| compound | symmetry | theory | remark | E$_{form}$ [eV/atom] | experimental value |
|---|---|---|---|---|---|
| In4Al2P3Sb2As | R3 | PET-OMAD-S (machine-learned potential) | - | -0.17 | - |
| Sr$_2$PbS$_3$ | C2/c | LDA | - | -1.75 | - |
| PbZrO$_3$ (lead(II) zirconate) | P2$_1$/c | HSE06 | - | -2.52 | - |
| V2O5 | C2/m | r2SCAN | doubtful: it includes the strain energy of another functional's geometry | -2.47 | V2O5 (Pmmn): formation enthalpy -1551 kJ/mol (powder, 298 K, standard enthalpy quoted from the CRC Handbook) |